First-principles data

At the PBEsol level, wurtzite cadmium selenide (+3% strain along [0001], no Poisson relaxation) (remark: without LO-TO splitting) shows a highest-frequency Γ mode without LO–TO splitting of 173 cm^-1.
At the PBEsol level, Pb2P2O7 (P21/c) (+3% biaxial strain in the (001) plane) shows an atomic volume of 16.4 Å³/atom. Measurements on unstrained Pb2P2O7 (P-1) find a volume of 13.86 Å³/atom (diffraction).
According to GFN1-xTB (tight binding), monoclinic CSi$_{2}$N$_{4}$ (P2$_{1}$/m) (uniaxially strained by +1% along [010]) (remark: without LO-TO splitting) has a highest-frequency Γ mode without LO–TO splitting of 1097 cm^-1.
According to HSE06@PBE, rhombohedral Si$_{2}$O$_{3}$H$_{2}$ (R$\bar{3}$) (uniaxially strained by -1.2% along [0001]) has a theoretical bandgap energy of 8.09 eV.
At the PBE level, tetragonal YGaN$_{2}$ (I4$_{1}$/amd) shows a conduction-band effective mass of 0.43 mₑ.
At the PBEsol level, orthorhombic HZO (HfZrO$_{4}$) (Pmmn) (+1% biaxial strain parallel to (001)) shows an elastic strain energy of 3.691 meV atom⁻¹ and a half-trace of the in-plane stress tensor (compression negative) of 5.735 GPa.
At the PBE level, tetragonal HfZr$_{2}$TaN$_{4}$ (P4mm) shows a D(E) averaged from about 0.2 eV below to about 0.2 eV above E$_{F}$ of 0.343 states/eV per atom.
At the B3LYP level, trigonal La$_{2}$YLuO$_{6}$ (P3m1) (-1% biaxial strain parallel to (0001)) shows a theoretical smallest valence-to-conduction band gap at the same k-point of 5.556 eV.